Task: estimate the PBE0@PBE result for the (001) surface of rock-salt AgCl in Fm-3m (10.9 Å film).
Answer: computed Eg 3.36 eV
When bulk AgCl (Fm-3m) is measured, the band gap is 3.0 eV.